CdMgSSe [R3m] by PET-OMat-S (machine-learned potential) (remark: without LO-TO splitting) → ω_max(Γ) 289 cm-1
HgMgSeTe [R3m], +2.25% shear strain between [11-20] and [0001] by DFT (PBEsol) (remark: without LO-TO splitting) → ω_max(Γ) 249 cm-1
AlLiCl4, 2D sheet by SevenNet-l3i5 (machine-learned potential) (remark: without LO-TO splitting) → ω_max(Γ) 449 cm-1
ScY [P-6m2] by DFT (PBEsol) (remark: without LO-TO splitting) → ω_max(Γ) 193 cm-1
2H-Si0.5Ge0.5, -3.6% [0001] uniaxial strain by DFT-LDA (remark: doubtful; without LO-TO splitting) → ω_max(Γ) 431 cm-1 [experiment: Si0.5Ge0.5 (diamond-type random alloy, Fd-3m): highest zone-centre phonon 490 cm⁻¹ (film, 300 K, Raman scattering)]
tetragonal CsO2 [I4/mmm], +2% biaxial strain in the (001) plane, other dimensions held by r2SCAN meta-GGA (remark: without LO-TO splitting) → ω_max(Γ) 1207 cm-1 [experiment: unstrained CsO2 (I4/mmm): highest zone-centre phonon 1134 cm⁻¹ (powder, 295 K, Raman)]
sphalerite (ZnS), -1% [110] uniaxial strain by DFT (PBE) (remark: without LO-TO splitting) → ω_max(Γ) 264 cm-1 [experiment: unstrained ZnS (F-43m): highest zone-centre phonon 277 cm⁻¹ (Raman scattering at room temperature)]
AlB2-type ZrB2 [P6/mmm] by DFT (PBEsol) (remark: without LO-TO splitting) → ω_max(Γ) 790 cm-1